DFT results

An ultrathin sheet of SnPt₂S₂Te₃Se (uniaxially strained by +1.2% along a shortest lattice vector) was studied in vdW-DF-cx, where its calculated smallest direct gap equals 1.286 eV.

ordered Mg₀.₅Zn₀.₅S₀.₅Se₀.₅ (P3m1, #156) (-0.8% axial strain in the [0001] direction) was studied in PBEsol (remark: without LO-TO splitting), where its highest optical phonon frequency at Γ equals 350 cm⁻¹.

An ultrathin sheet of NbSSe (+3% in-plane biaxial strain) was studied in PW91, where its calculated band-gap energy equals 0.0 eV.

Within MS2, InAlNSb (P3m1) (remark: doubtful: it includes the strain energy of another functional's geometry) is found to have a ΔE_f of 0.0 eV/atom.

ZnGeN₂ (R3m, #160) (-0.8% (0001) biaxial strain) was studied in mBJ, where its calculated smallest direct gap equals 0.333 eV. Measurements on unstrained ZnGeN2 (Pna21) find a band gap of 3.2 eV.

Within PBEsol, B2 LaHg (remark: without LO-TO splitting) is found to have a highest optical phonon frequency at Γ of 80 cm⁻¹.

ordered AgGa₀.₅Al₀.₅S₂ (I4̄, #82) ((001)-plane biaxial strain: +2.4%, cell clamped out of plane) was studied in PBEsol, where its total energy per atom referenced to zero strain equals 11.24 meV/atom and its average in-plane stress (tensile positive) equals 3.408 GPa.

Within PBE, LiFe₂ZnAs₂ (P4mm, #99) (+1% axial strain in the [001] direction) (remark: without LO-TO splitting) is found to have a highest optical phonon frequency at Γ of 385 cm⁻¹.

An ultrathin sheet of HfSnS₂Se₂ (uniaxially strained in-plane by -3%, normal to a shortest lattice vector) was studied in PBE+SOC (remark: doubtful), where its E_vac − E_F equals 5.8 eV.

TaWSn₂S₈ (Pmm2, #25) was studied in r2SCAN+rVV10, where its cell volume per atom equals 21 Å³ per atom.

Within HSE03, 2H-CuGaO₂ (P6₃/mmc, #194) is found to have a calculated band-gap energy of 2.2 eV. Experimentally, CuGaO2 (delafossite) has an optical gap of 3.6 eV (direct absorption edge).

In₂Al₂S₅O (C2, #5) (+2% axial strain in the [100] direction) was studied in PBEsol, where its hole conductivity effective mass (directional harmonic mean) equals 1.057 m0, its total energy per atom referenced to zero strain equals 2.036 meV/atom and its stress along the uniaxial loading direction (positive for tension) equals 1.802 GPa.

SnZnO₂ (P4/nmm, #129) was studied in rev-vdW-DF2, where its lowest zone-centre optic mode frequency (negative when imaginary) equals -132.1 cm⁻¹.

CaZnSeTe (R3m, #160) was studied in PBEsol, where its theoretical density equals 4.119 g/cm3, its mean NN distance equals 2.588 Å, its lattice parameter a equals 4.423 Å, its cell length c equals 22.27 Å and its mean Ca-site bond distance (CN = 4) equals 2.841 Å.

Cu₂O (Pn3̄m, #224) (-2% axial strain in the [110] direction) was studied in PBEsol, where its theoretical density equals 6.203 g/cm3, its mean NN distance equals 1.840 Å, its smallest first-neighbour distance of oxygen equals 1.839 Å, its first-shell O bond distance (max.) equals 1.841 Å and its average transverse strain equals 0.962 %. Experimentally, unstrained Cu2O (Pn-3m) has a density of 6.1 g/cm³.

CuNi₄GaSe₈ (F4̄3m, #216) was studied in PBEsol, where its lattice parameter a equals 10.09 Å, its theoretical density equals 6.471 g/cm3, its mean NN distance equals 2.396 Å, its smallest first-neighbour distance of copper equals 2.387 Å and its first-shell Cu bond distance (max.) equals 2.387 Å.

Within TASK, ordered Mg₀.₅Zn₀.₅GeO₃ (R3, #146) (in the MgZnSn₂O₆ lattice) is found to have a hole conductivity effective mass (directional harmonic mean) of 1.958 m0.

HfGeSi2O8 (Imm2) (+1% biaxial strain in the (001) plane) was studied in AM05, where its electron effective mass m* equals 0.37 m0.

TiCo6Ge3Si3 (P-6m2) was studied in MS2, where its density of states within about 0.4 eV of the Fermi energy equals 0.492 states/eV per atom.

Within r2SCAN, HgV₂P₄O₁₄ (P1̄, #2) (-2% (010) biaxial strain) is found to have a cell volume per atom of 12 Å³ per atom. As measured, unstrained HgV2P4O14 (P-1) has a volume of 12.29 Å³/atom (diffraction).

An ultrathin sheet of NbS₂ was studied in PBEsol, where its lowest zone-centre optic mode frequency (negative when imaginary) equals 228.5 cm⁻¹.

MgTiNi (P6₂22, #180) was studied in PBE, where its maximum local spin moment equals 0.740 μB.

NiAs-type AlAs (P63/mmc) was studied in PBEsol+D3(BJ), where its density of states within about 0.2 eV of the Fermi energy equals 0.188 states/eV per atom, its average v_F equals 6.831 10⁵ m/s and its energy relative to zinc blende equals 91.80 meV/atom.

Within PBEsol, Al₃PAs₂ (P3m1, #156) is found to have an ε_s of 11.